First-principles data

1. B1 strontium telluride, +1.2% biaxial strain in the (111) plane: PBEsol on HSE06 bands+SOC isotropically averaged electron mobility μ$_{e}$ at 300 K 67.10 cm²/(V s), mean mobility of electrons parallel to the strained plane at T = 300 K 66.97 cm²/(V s), electron mobility μ$_{e}$ normal to the strain plane at 300 K 67.35 cm²/(V s), directionally averaged hole mobility at 300 K 56.55 cm²/(V s), average hole mobility in the strained plane at 300 K 49.49 cm²/(V s), μ$_{h}$ (300 K, perpendicular to the strained plane) 70.66 cm²/(V s)
2. W3Ag (Pm-3m): r²SCAN resistivity ρ at 300 K 13 micro-ohm cm
3. half-Heusler TiNiGe (F-43m): WC m$_{e}$* 0.90 m_e
4. Al$_{2}$O$_{7}$Rb$_{2}$Sb$_{2}$ (No. 164), on the lattice of K2Sb2Al2O7: PBEsol m$_{e}$* 0.68 m_e
5. AlBP2 (P3m1), +0.5% biaxial strain in the (11-20) plane: PET-OMat-S (machine-learned potential) volume per atom 16 A^3/atom
6. CaGaHSi (No. 156): TPSS volume per atom 17 A^3/atom [lab value: volume 17.26 Å³/atom (diffraction)]
7. NTiW (No. 160), on the lattice of WMoN: r²SCAN in-plane ρλ product 10.76 10⁻¹⁶ Ω m², (ρλ)_c 6.993 10⁻¹⁶ Ω m²
8. ε-tantalum mononitride (No. 189): SevenNet-l3i5 (machine-learned potential) volume per atom 12 A^3/atom [lab value: volume 11.34 Å³/atom (diffraction)]
9. OSTi (No. 198), on the lattice of ZrOS: LDA m$_{e}$* 1.48 m_e
10. hcp Zn (P63/mmc), +2.4% biaxial strain in the (0001) plane, other dimensions held: PBE (ρλ)_c 7.022 10⁻¹⁶ Ω m²
11. AgTa$_{2}$ (No. 164), on the lattice of Mo2Ag: PBEsol ⟨d$_{NN}$⟩ 2.596 angstrom, mean distance between the tantalum site and the 14 closest atoms 2.912 angstrom
12. rock-salt niobium monocarbide (No. 225), +2.4% uniaxial strain along [110], other dimensions held: PBEsol (remark: without LO-TO splitting) highest optical phonon frequency at Γ 542 cm^-1 [lab value: unstrained NbC (Fm-3m): zone-centre TO phonon 17 THz (zone-centre optical mode, TO and LO not distinguished)]
13. yttrium hexaboride (No. 221): PBEsol (remark: without LO-TO splitting) highest optical phonon frequency at Γ 1369 cm^-1
14. AgAl (No. 129), on the lattice of TiAg: WC DOS near E$_{F}$ (about ±0.2 eV) 0.392 states/eV per atom, Fermi-surface average of v$_{F}$ 8.909 10⁵ m/s
15. Ni3Si (Pm-3m), at 1.5 GPa: PBEsol volume per atom 10 A^3/atom
16. indium(I) iodide (No. 63), at 1 GPa: LDA m$_{e}$* 0.15 m_e
17. B$_{3}$N$_{2}$P (No. 119), +1% biaxial strain in the (100) plane: PBEsol incompressibility 256 GPa
18. chalcopyrite silver aluminium sulfide (No. 122): PBEsol density 3.995 g cm⁻³, ⟨d$_{NN}$⟩ 2.324 angstrom, cell length a 5.627 angstrom, unit cell dimension c 10.45 angstrom, mean distance between the aluminum site and the 4 closest atoms 2.262 angstrom [lab value: density 3.94 g/cm³ (chalcopyrite), a = 5.707, c = 10.28 Å (chalcopyrite, 298 K)]
19. half-Heusler NiSbY: PBEsol lowest q = 0 optical phonon frequency ν$_{opt}$ (minus sign if imaginary) 173.0 cm^-1, optical anisotropy Δn (n$_{e}$ − n$_{o}$) 0.000
20. rosiaite (lead metaantimonate), +1% biaxial strain in the (0001) plane: PET-MAD-S 1.6 (machine-learned potential) mean phonon thermal conductivity κ$_{ph}$ at a temperature of 300 K 4.859 W/mK, phonon thermal conductivity κ$_{ph}$ in the plane normal to c at 300 K 6.232 W/mK, lattice thermal conductivity parallel to c (300 K) 2.113 W/mK, direction-averaged lattice contribution to the thermal conductivity at 300 K with every element isotopically pure 4.885 W/mK
21. BAl2P2As (I-4m2): PBE direction-averaged hole mass m$_{h}$ (harmonic mean) 0.288 m_e
22. K2SrC2O6 (R-3m): MACE-MPA-0 (machine-learned potential) incompressibility 40 GPa
23. ordered Li$_{2}$Se$_{0.25}$S$_{0.75}$ (No. 221): PBE formation enthalpy -1.3 eV atom⁻¹
24. B1 calcium sulphide: PBEsol formation enthalpy -2.2 eV atom⁻¹ [lab value: formation enthalpy -482 kJ/mol (cubic)]
25. KCaF3 (Pm-3m): GW (G0W0@LDA) theoretical bandgap 10.2 eV [lab value: KCaF3 (Pnma): band gap 10.86 eV]
26. fluorite-type AuIn$_{2}$, at 4 GPa: PET-OMAD-S (machine-learned potential) incompressibility 91 GPa
27. ordered W$_{0.5}$Mo$_{0.5}$N (No. 187): PBEsol DOS near E$_{F}$ (about ±0.2 eV) 0.511 states/eV per atom, Fermi-surface average of v$_{F}$ 6.373 10⁵ m/s, Drude ħω_p (rms average over x, y and z) 7.812 eV, unscreened plasma energy in the basal plane 7.394 eV, ħω_p,c 8.587 eV, direction-averaged ρλ 5.472 10⁻¹⁶ Ω m²
28. fluorite-type NbH2 (Fm-3m), +2.4% uniaxial strain along [001]: PET-OMat-S (machine-learned potential) (remark: without LO-TO splitting) highest optical phonon frequency at Γ 1284 cm^-1
29. CaC2-type yttrium dicarbide, -3% uniaxial strain along [001]: PW91 DOS near E$_{F}$ (about ±0.2 eV) 0.245 states/eV per atom, Fermi-surface average of v$_{F}$ 9.668 10⁵ m/s, strain energy 20.62 meV atom⁻¹, stress along the uniaxial loading direction (positive for tension) -16.73 GPa
30. zinc-blende ZnSe (F-43m): PBEsol volume per atom 22 A^3/atom [lab value: volume 22.76 Å³/atom (diffraction)]
31. Al$_{2}$C$_{2}$Nb$_{3}$W (No. 156): PET-MAD-S 1.6 (machine-learned potential) volume per atom 14 A^3/atom
32. AlIrAgCu (P3m1), on the lattice of RuIrAgCu: PBEsol ⟨d$_{NN}$⟩ 2.585 angstrom, mean distance between the aluminum site and the 12 closest atoms 2.627 angstrom